Computed values

crystal; symmetry; case; functional; remark; result; experiment
Hf2GeSiO8; I-4; neutral Hf vacancy (site 1 of 2), 24-atom cell, from the pure elements; PBE; -; formation energy 16.40 eV; -
MgPb; Pmma; (100) surface, 13.3 Å film; PBEsol; -; "mean distance to the nearest neighbour 3.172 Å; distance between the film's outermost nuclei 10.63 Å; shortest distance between two atoms 3.162 Å"; -
ordered Ga0.5Al0.5N (100) surface; Pmn21; film thickness 9.5 Å; PBE; -; surface energy 1.92 J/m2; -
chromic bromide; R-3; -; rev-vdW-DF2; -; volume 26.3 Å³/atom; volume = 25.74 Å³/atom (diffraction)
hexagonal close-packed palladium (0001) surface; -; film thickness 6.8 Å; r2SCAN; -; density of states within about 0.2 eV of the Fermi level 2.032 states/eV per atom; -
Sn3CSi12; P3m1; -; vdW-DF2; doubtful: it includes the strain energy of another functional's geometry; energy of mixing from SnSi3 and CSi3 in the P3m1 structure 23.00 meV/atom; -
Al6AsP2Sb3 (010) surface; Cm; film thickness 12.4 Å; PBEsol; -; electron affinity 4.38 eV; -
MoVS4; P-6m2; As_S (next to 3 V), dopant: As, 25%; PBE+D3(BJ); -; "lattice constant a 3.083 Å; lattice constant c 12.45 Å; mean distance from the doped site to its 3 nearest neighbours 2.651 Å; change in volume per atom 1.378 %"; -
Y2BNBr2; -; C substituting for N in a sheet, 1 in 4; PW91; doubtful; work function 4.64 eV; -
CdI2-type hafnium(IV) sulfide; -; freestanding sheet, number of layers: 5; PBE+D3(BJ); -; electron effective mass 0.45 m_e; -
YScInN3 (100) surface; C2/m; film thickness 4.9 Å; r2SCAN; doubtful: it includes the strain energy of another functional's geometry; surface energy 2.76 J/m2; -
WMo2; C2/m; Nb_Mo (next to 4 Mo and 4 W), substituted fraction x = 1/24; r2SCAN; -; density of states within about 0.4 eV of the Fermi level 0.520 states/eV per atom; -